Simulation summary

HSE06@PBE run on HfGeSi2O8 (C2) finished: calculated direct gap E_g,dir = 6.402 eV
DFT-PBE run on TmVO4 (I4_1/amd), -1% uniaxial strain along [110] finished: calculated bandgap energy = 0.25 eV [measured: unstrained TmVO4 (I41/amd): band gap = 3.7 eV (optical measurement)]
DFT-PBE run on CsCl-type CuZr, +1.6% uniaxial strain along [110] finished: average volume per atom = 17.6 Å³ per atom
DFT (r2SCAN) run on RuCoNiSi6 (I4mm), at 1.5 GPa finished: electronic DOS in a window of about ±0.2 eV centered on the Fermi energy = 0.319 states/eV per atom